Simulation summary

At the PBEsol level, Ag2As3CsIn2 [P-4m2, no. 115] shows a volume of 26.1 Å³/atom.
According to PBE, Ga2GeSiO7 [Cm] has a formation energy of -1.97 eV/atom.
At the PBE level, KLuO6Zr2 [Pmm2, no. 25] shows a mean electron effective mass of 0.49 m_e.
At the LDA level, Pb4SSeTe2 [Pm, no. 6] shows a volume of 29.7 Å³/atom.
According to revTPSS, Ba2O6TiZr [P4/mmm, no. 123] (ε_[110] = -1.5%, uniaxial) has a volume of 13.8 Å³/atom.
According to PBEsol, Y2Zn17 [R-3m, no. 166] (ε_[0001] = +2.4%, uniaxial) has a mean transverse strain of -0.457 %.
According to r2SCAN, K2O6SbTa [Fm-3m, no. 225] has a volume of 12.5 Å³/atom.
According to PBE, O9Pb3SnTi2 [Pm, no. 6] (ε_[010] = +0.8%, uniaxial) has a longest distance from Pb to its first shell of neighbours of 2.956 Å and a mean transverse strain of -0.402 %.
According to PBEsol, MnNiO3 [R3, no. 146] (remark: doubtful) has a mean electron effective mass of 3.50 m_e.
At the MACE-MPA-0 (machine-learned potential) level, Al2AsSb [Cm, no. 8] (ordered, space group Cm, 44% unlike pairs) shows a formation energy of -0.29 eV/atom.
According to PBEsol, Pt2Co3AgAl6 [P-3m1] (remark: doubtful: it includes the strain energy of another functional's geometry) has a formation energy of -0.57 eV/atom.
At the PBEsol level, CaClPSr [P4/mmm, no. 123] shows a shear modulus (Hill average) of 30.24 GPa, a Young's modulus (Hill average) of 73.73 GPa, an elastic constant C11 of 71.27 GPa, an elastic constant C12 of 30.28 GPa, an elastic constant C13 of 11.65 GPa and an elastic constant C33 of 155.6 GPa.
At the RPBE level, a 2D sheet of BiGaMnTe4 shows a density of states within about 0.2 eV of the Fermi level of 0.358 states/eV per atom, a spin polarisation near the Fermi level of 4.05 % and a largest spin moment on one atom of 3.932 μB.
At the MACE-MPA-0 (machine-learned potential) level, BaSrSn2S6 [Imm2] shows a formation energy of -0.98 eV/atom.
According to PBEsol, FeO3SSc2 [P-6m2, no. 187] has a net magnetic moment of 0.55 μB/atom.
According to SevenNet-l3i5 (machine-learned potential), C2NTa3V3 [P3, no. 143] has a lowest optical phonon at the zone centre (negative if imaginary) of 105.2 cm⁻¹.
At the PBE+D3(BJ) level, PtS2 [P63/mmc, no. 194] shows a density of 8.172 g/cm³, a mean distance to the nearest neighbour of 2.440 Å, a lattice constant a of 3.424 Å, a lattice constant c of 10.38 Å and a shortest distance from Pt to another atom of 2.440 Å. In experiments on PtS2 (P-3m1), the density is 7.85 g/cm³ (300 K).
At the PET-OMat-S (machine-learned potential) level, Cd3Hg2S4Se [R3m, no. 160] (remark: without LO-TO splitting) shows a highest zone-center phonon frequency of 276 cm-1.
According to PBE, GeOsV6 [Pm-3, no. 200] (ε_[110] = +3%, uniaxial) has a theoretical band gap of 0.00 eV.
According to PBEsol+D3(BJ), In2Ga2AlP5 [C2] (C2 order) (remark: doubtful: it includes the strain energy of another functional's geometry) has an energy relative to the Imm2 order of -0.416 meV/atom.
According to PW91, Ru2TaW [Pmmm, no. 47] (remark: doubtful: it includes the strain energy of another functional's geometry) has a formation energy of -0.04 eV/atom.
According to PBE+D3(BJ), Al5Ga3N8 [P-4, no. 81] ((100) in-plane biaxial strain of -1.2%) has a theoretical band gap of 3.11 eV.
At the PBE level, NSc [Fm-3m, no. 225] (at the lattice parameters of InN) (remark: without LO-TO splitting) shows a highest zone-center phonon frequency of 145 cm-1. In the lab, NSc (Fm-3m) shows a highest zone-centre phonon of 340.7 cm⁻¹ (film, spectroscopic ellipsometry).
At the PBEsol level, Fe2NiSi [F-43m, no. 216] (at a pressure of 15 GPa) shows a net magnetic moment of 1.05 μB/atom. Experimentally, Fe2NiSi (inverse Heusler, Hg2CuTi type, F-43m) at ambient pressure has a saturation moment per atom of 1.025 μB (SQUID magnetometry).
According to PET-MAD-S 1.6+D3(BJ) (machine-learned potential), Al2InN4Y [Pmm2, no. 25] (remark: without LO-TO splitting) has a highest zone-center phonon frequency of 720 cm-1.
According to MACE-MPA-0 (machine-learned potential), TiWCo4 [F-43m] (-1% uniaxial strain along [110]) has a volume of 12.2 Å³/atom.
According to PBEsol, Mo2NaO4 [Fd-3m, no. 227] (remark: not the ground state) has a density of states within about 0.4 eV of the Fermi level of 0.633 states/eV per atom and a spin polarisation near the Fermi level of 51.48 %.
At the HSE06@PBE level, W2MoO9 [P-3m1] (-1.2% biaxial strain in the (11-20) plane) shows a theoretical smallest direct gap of 2.221 eV.
At the PBEsol level, InN2Y [R-3m, no. 166] shows a formation energy of -1.11 eV/atom.
At the PBE level, rock salt CNb [Fm-3m, no. 225] shows a density of states within about 0.2 eV of the Fermi level of 0.371 states/eV per atom and a mean Fermi velocity of 7.999 10⁵ m/s.
At the LDA level, CoSn2 [I4/mcm, no. 140] ((001) in-plane biaxial strain of +3%) shows a density of states within about 0.2 eV of the Fermi level of 0.524 states/eV per atom.
At the PET-OMat-S+D3(BJ) (machine-learned potential) level, HfO4Zr [Pmmn, no. 59] (ε_[100] = -0.5%, uniaxial) shows an energy relative to the unstrained cell of 0.193 meV/atom and a uniaxial stress, positive in tension of -1.155 GPa.